Simulation summary

With rVV10, we obtain for Bi8Te9 in R-3m, No. 166 a volume of 36.2 Å³/atom. Measurements on it find a volume of 34.02 Å³/atom (diffraction).